First-principles data

At the DFT-PBE level, Cd2Hg2Se3Te (Pm, #6) (remark: doubtful: it includes the strain energy of another functional's geometry) shows a formation energy of -0.41 eV per atom.
According to TPSS, TaTi2PdSi4 (Pmmm, #47) (at 5 GPa) has a density of states within about 0.2 eV of the Fermi level of 0.667 states/eV per atom.
According to DFT-PBEsol, manganese (Im-3m, #229) (at 3 GPa) has a lattice constant a of 2.747 Å, a density of 8.799 g/cm³, a mean distance to the nearest neighbour of 2.379 Å, a shortest distance from Mn to its first shell of neighbours of 2.379 Å, a longest distance from Mn to its first shell of neighbours of 2.379 Å and a change in volume of -1.078 %. As measured, Mn (I-43m) at ambient pressure has a density of 7.32 g/cm³.
At the DFT-PBEsol level, PtCrO2 (C2/m) (+1.2% uniaxial strain along [001]) shows a volume of 10.8 Å³ per atom.
At the DFT-PBE level, zinc-blende indium antimonide (F-43m, #216) shows a density of 5.384 g/cm³, a mean distance to the nearest neighbour of 2.872 Å, a lattice constant a of 6.633 Å and a mean distance from the In site to its 4 nearest neighbours of 2.872 Å. In the lab, InSb (F-43m) shows a density of 5.789 g/cm³ (single crystal, 293 K) and a = 6.48 Å (300 K).
At the DFT-PBEsol level, LiCuB2C2 (Imm2) (-0.8% uniaxial strain along [001]) shows a theoretical band gap of 0.00 eV.
According to DFT-PBE, zinc selenate (Cmcm, #63) has a density of 4.455 g/cm³, a mean distance to the nearest neighbour of 1.735 Å, a lattice constant a of 5.558 Å, a lattice constant b of 8.310 Å, a lattice constant c of 6.726 Å and a mean distance from the Zn site to its 6 nearest neighbours of 2.147 Å. As measured, ZnSeO4 (Cmcm) has a = 5.511, b = 8.11, c = 6.585 Å (powder, 302 K, on the paper's own axes).
According to DFT (LDA), HfTi3Si4 (Pm) has a density of states within about 0.4 eV of the Fermi level of 0.370 states/eV per atom.
At the DFT-HSE06 level, TlGaSSe (P3m1, #156) shows a theoretical smallest direct gap of 0.787 eV.
At the rVV10 level, Sr2NbSnO6 (P4/mmm, #123) (remark: doubtful: it includes the strain energy of another functional's geometry) shows a formation energy of -2.66 eV per atom.
At the PET-MAD-S 1.6 (machine-learned potential) level, PbSi5C6 (P3m1, #156) shows a bulk modulus of 185 GPa.
At the PBE+D3(BJ) level, TaWS2Se2 (P3m1) (+0.75% uniaxial strain along [11-20]) shows a volume of 19.4 Å³ per atom.
At the GW (G0W0 from PBE) level, cubic barium stannate shows a theoretical band gap of 2.04 eV. In experiments on it, the band gap is 3.1 eV (perovskite).
According to HSE06@PBE, Ga6P5As (C222, #21) has a theoretical smallest direct gap of 2.173 eV.
At the SevenNet-l3i5 (machine-learned potential) level, yttrium niobate (Imm2, #44) shows a volume of 22.6 Å³ per atom. When YNbO4 (C2/c) is measured, the volume is 12.22 Å³/atom (diffraction).
According to DFT-PBE, Cr2CoPb (Fm-3m, #225) (on the lattice of Cr2CoGa) has a mean Fermi velocity of 2.068 10⁵ m/s.
According to PBEsol+U, Be3CdO4 (I-42m, #121) has a volume of 8.8 Å³ per atom.
At the DFT-r2SCAN level, an atomically thin sheet of Ga2TeSe (remark: doubtful) shows an electron affinity of 4.05 eV.
According to DFT-PBE, BC2N (P2221) (-0.8% biaxial strain in the (010) plane) has a lowest optical phonon at the zone centre (negative if imaginary) of 691.4 cm⁻¹ and a mean electronic relative permittivity of 5.626.
At the MACE-MPA-0 (machine-learned potential) level, Hg2BiCl (R3m, #160) shows a volume of 36.8 Å³ per atom.
At the DFT-r2SCAN level, delta-molybdenum mononitride (P63mc, #186) (-0.75% biaxial strain in the (0001) plane) shows a volume of 10.0 Å³ per atom. When unstrained MoN (P63mc) is measured, the volume is 10.01 Å³/atom (diffraction).
At the revPBE level, Pt3Au2CuSn6 (P-3m1, #164) shows a volume of 22.0 Å³ per atom.
According to DFT-PBEsol, tetragonal Ruddlesden-Popper Sr3Hf2O7 (at 4.5 GPa) has a hole mass (harmonic mean over directions) of 1.330 m_e.
At the MACE-MPA-0+D3(BJ) (machine-learned potential) level, alpha-lead(II) oxide shows a volume of 20.9 Å³ per atom. Experiment gives PbO (P4/nmm) a volume of 19.65 Å³/atom (30 K, diffraction).